crystal	symmetry	system	functional	remark	highest-frequency Γ mode without LO–TO splitting [cm⁻¹]	lab value
tetragonal zirconia	-	+2% uniaxial strain along [100], other dimensions held	PBEsol	without LO-TO splitting	630	unstrained ZrO2 (tetragonal, P42/nmc): highest zone-centre phonon 648 cm⁻¹ (powder, Raman spectroscopy)
BiSbSTe2	R3m, no. 160	-	PET-MAD-S 1.6+D3(BJ) (machine-learned potential)	without LO-TO splitting	199	-
PtLiSi	F-43m, no. 216	+3% biaxial strain in the (001) plane	PBEsol	without LO-TO splitting	453	-
Be2Cd4Se3Te3	P3m1	-	PET-OMAD-S (machine-learned potential)	without LO-TO splitting	512	-
hexagonal close-packed titanium	-	+1% uniaxial strain along [1-100]	PET-OMAD-S (machine-learned potential)	without LO-TO splitting	224	-
Ga2PSb	P-4m2, no. 115	on the lattice of In2PSb	PBEsol+D3(BJ)	without LO-TO splitting	260	-
CSiO4	F-43m	-	PBEsol	without LO-TO splitting	1304	-
NaAgSe	P4/nmm, no. 129	-	r2SCAN+rVV10	without LO-TO splitting	179	-
vanadium borate (VBO3)	R-3c, no. 167	on the lattice of CrBO3	PBEsol	without LO-TO splitting	1209	-
TiFe3	P4/mmm, no. 123	-	PET-OMat-S (machine-learned potential)	without LO-TO splitting	302	-
AlInSb2	P-4m2, no. 115	-0.75% uniaxial strain along [001]	PET-OMAD-S (machine-learned potential)	without LO-TO splitting	305	-
HfGeSi	F222, no. 22	-	PET-OMat-S (machine-learned potential)	without LO-TO splitting	317	-